First-principles data

| compound | symmetry | case | theory | remark | result | measured |
|---|---|---|---|---|---|---|
| CsRbMgSn | Amm2 | neutral Mg-on-Sn antisite (site 1 of 2), 32-atom cell, from the pure elements | optB86b-vdW | doubtful: it includes the strain energy of another functional's geometry | defect formation energy 1.8 eV | - |
| Sc₆IrO₁₂ | R3̄, No. 148 | - | r2SCAN+rVV10 | - | largest on-site spin moment 1.367 μB | - |
| Zn₂SnSiP₄ | I4̄, No. 82 | Se substitutional on P (Se_P), substitution level 1/16 | r2SCAN+SOC | doubtful: it includes the strain energy of another functional's geometry | ΔE_sub 0.7 eV | - |
| Cd₂SnSiP₄ | Ama2, No. 40 | - | DFT (r2SCAN) | - | volume 23 Å^3/atom | - |
| SrRhZn | P4/nmm, No. 129 | (100) surface, film thickness 11.2 Å | DFT (PBEsol) | - | work function 3.1 eV | - |
| Mn3Ga4 | R-3m | (0001) surface, 6.5 Å film | HISS | - | theoretical band-gap energy 0.0 eV | - |
| Hf₂TiTaN | P4/mmm, No. 123 | neutral missing Hf atom (v_Hf), 40-atom simulation cell | DFT (PBEsol) | - | density of electronic states g(E) within roughly 0.4 eV on either side of the Fermi level 0.808 states/eV per atom | - |
| FeNiZn2 | P4/mmm | (110) surface, 7.4 Å film | DFT (PBEsol) | - | surface energy γ 1.9 J/m^2 | - |
| RuPdAs | F-43m | Ge substituting for As, 1 in 16 | DFT-LDA | doubtful: it includes the strain energy of another functional's geometry | ΔE_sub 0.0 eV | - |
| Sc₃O | P6₃22, No. 182 | neutral interstitial N (Nᵢ), 24-atom simulation cell, O-rich chemical potentials | DFT-LDA | doubtful: it includes the strain energy of another functional's geometry | defect formation energy -4.0 eV | - |
| MnCuGa | P63/mmc | - | DFT-LDA | - | density of electronic states g(E) within roughly 0.2 eV on either side of the Fermi level 0.662 states/eV per atom; spin polarisation of the electronic states near the Fermi level -36.21 %; largest on-site spin moment 2.856 μB | - |
| Cu₄Sn₃Bi | Pmm2, No. 25 | Cd substitutional on Bi (Cd_Bi), substitution level 1/4 | N12 | doubtful: it includes the strain energy of another functional's geometry | ΔE_sub 0.1 eV | - |
| Mg₄SnTe₂Se₃ | Cm, No. 8 | - | PET-OMat-S (machine-learned potential) | - | Debye temperature Θ_D from the average sound velocity 172.7 K | - |
| TaNbW₆ | Imm2, No. 44 | (100) surface, film thickness 7.9 Å | r2SCAN+SOC | doubtful: it includes the strain energy of another functional's geometry | surface energy γ 4.0 J/m^2 | - |
| Ir₅Rh | Amm2, No. 38 | (110) surface, film thickness 6.9 Å | GAM | doubtful: it includes the strain energy of another functional's geometry | surface energy γ 2.6 J/m^2 | - |
| α-PbO2-type tin(IV) oxide | Pbcn, No. 60 | (110) surface, film thickness 3.7 Å | DFT (PBEsol) | - | IP 7.7 eV | SnO2 (rutile, P42/mnm): ionisation energy = 8.5 eV |
| PbRu₂O₆ | P3̄1m, No. 162 | neutral Pb antisite on the Ru site (Pb_Ru), 27 atoms per supercell, pure elements as reference | SevenNet-0 (machine-learned potential) | - | defect formation energy 0.7 eV | - |
| Ag₃Cu₄ | R3, No. 146 | - | HSE12s | - | density of electronic states g(E) within roughly 0.4 eV on either side of the Fermi level 0.227 states/eV per atom | - |
| Pt2S3Se | P3m1 | neutral Se-on-S antisite (site 3 of 6), 36-atom cell, from the pure elements | r2SCAN+SOC | doubtful: it includes the strain energy of another functional's geometry | defect formation energy 0.1 eV | - |
| Ta₃V₂C₅ | C2/m, No. 12 | - | DFT (PBEsol) | - | Debye temperature Θ_D from the average sound velocity 662.3 K | - |
| SrRu₂O₆ | P3̄1m, No. 162 | Os substitutional on Ru (Os_Ru), substitution level 1/6 | GAM | - | theoretical HOMO-LUMO gap 0.063 eV | - |
| rock-salt zirconium(III) nitride | - | - | HISS | - | density of electronic states g(E) within roughly 0.4 eV on either side of the Fermi level 0.269 states/eV per atom | - |
| MgPt₂In | I4/mmm, No. 139 | (100) surface, film thickness 10.4 Å | HISS | - | theoretical band-gap energy 0.0 eV | - |
| NbAu₂Ag | - | film, in (110) orientation,, thickness ~8 Å, Li replacing the outermost Ag atoms | SOGGA | doubtful | density of electronic states g(E) within roughly 0.2 eV on either side of the Fermi level 0.895 states/eV per atom | - |